| Formula | Symmetry | System | Method | Remark | Electron affinity (EA) [eV] | measured |
|---|---|---|---|---|---|---|
| double perovskite Ca₂FeOsO₆ | - | (010) facet, 11.0 Å film | r2SCAN+rVV10 | doubtful: the run may have ended in a false, metastable or unconverged electronic or spin state | 4.72 | - |
| RbPS₃ | Immm | (110) facet, 16.1 Å film | DFT (LDA) | - | 3.38 | - |
| CuAlSSe | Cc | (010) surface, 15.3 Å film | HLE16 | - | 4.43 | - |
| magnesium copper arsenide MgCuAs | P3m1 | (112̄0) facet, 6.2 Å film | DFT (r2SCAN) | - | 4.38 | - |
| Y₂BiSbO₈ | Cmmm | (010) facet, 7.2 Å film | DFT-PBEsol | - | 6.45 | - |
| rubidium manganese iodide Rb₂MnI₆ | Fm3̄m | (111) facet, 6.4 Å film | r2SCAN+rVV10 | - | 5.56 | - |
| SrTe | P63/mmc | (10-10) surface, 11.9 Å film | DFT (r2SCAN) | - | 3.11 | SrTe (Fm-3m): electron affinity 2.4 eV (temperature dependence of conductivity and thermionic emission) |
| tin(II) bromide | P6₃/m | (101̄1) facet, 8.1 Å film | DFT (r2SCAN) | - | 3.18 | - |